GGA-PBE gives FeCo2Ni (space group P4/mmm) (biaxially strained by -0.5% in the (100) plane) a density of states within about 0.2 eV of the Fermi level of 0.890 states/eV per atom, a mean Fermi velocity of 3.091 10⁵ m/s, a spin polarisation near the Fermi level of -57.72 % and a largest spin moment on one atom of 2.629 μB.
DFT-LDA gives tetragonal lanthanum vanadate (biaxially strained by +1% in the (100) plane) a volume of 14.9 Å³ per atom. Measurements on unstrained LaVO4 (P21/c) find a volume of 13.90 Å³/atom (293 K, diffraction).
RPBE predicts that NaCaSb (space group P4/nmm) (remark: doubtful: it includes the strain energy of another functional's geometry) has an energy of formation of -0.67 eV per atom.
GGA-PBE gives Au2PbP2 (space group Cmcm) (biaxially strained by +0.75% in the (010) plane) a volume of 21.9 Å³ per atom. Measurements on unstrained Au2PbP2 (Cmcm) find a volume of 20.64 Å³/atom (diffraction).
r²SCAN predicts that galena (PbS) (space group Fm-3m) has a volume of 26.6 Å³ per atom. In the lab, it shows a volume of 26.06 Å³/atom (250 K, diffraction).
PET-OMAD-S (machine-learned potential) predicts that D022 TiAl3 (space group I4/mmm) (at 6 GPa) has a lowest optical phonon at the zone centre (negative if imaginary) of 219.6 cm⁻¹.
DFT-LDA gives potassium niobium oxide (KNbO3) (space group Pm-3m) (uniaxial strain ∥ [111]: +1.2%) an energy relative to the unstrained cell of 1.448 meV/atom and a uniaxial stress, positive in tension of 3.092 GPa.
GW (G₀W₀@PBE) predicts that alpha-magnesium dichloride has a computed smallest direct gap of 8.140 eV. Experiment gives it a band gap of 9.2 eV.
GGA-PBEsol predicts that Ga4SeS3 (space group Pm) (remark: doubtful) has a lattice constant a of 5.395 Å.
DFT-LDA predicts that Li2NbBiO6 (space group R3) has a mean electron mass of 0.63 electron masses.
LAK predicts that MnWSb2 (space group P-3m1) (under 3 GPa) (remark: doubtful: the k-mesh, or the interpolation on it, may be too coarse) has a density of states at the Fermi level of 0.947 states/eV per atom, a mean Fermi velocity of 2.931 10⁵ m/s and a spin polarisation near the Fermi level of -27.42 %.
r²SCAN gives TiCrAlC (space group P3m1) (at 6 GPa) a computed band gap of 0.00 eV.
GGA-PBE gives CdAl2CGe (space group P3m1) (at the lattice parameters of ZnAl2CGe) (remark: doubtful) a mean distance to the nearest neighbour of 2.291 Å and a mean distance from the Cd site to its 15 nearest neighbours of 3.226 Å.
GGA-PBEsol predicts that GeSi2O6 (space group C2) (under uniaxial strain of +2.4% in the [001] direction, other dimensions fixed) has a mean distance to the nearest neighbour of 1.640 Å.
TPSS gives Zn10SSe8Te (space group Cm) a mean electron mass of 0.12 electron masses.
PET-OMat-S+D3(BJ) (machine-learned potential) gives FeTeS (space group Pmn21) (strained +4.5% in shear between [001] and [100]) a lowest optical phonon at the zone centre (negative if imaginary) of 129.9 cm⁻¹.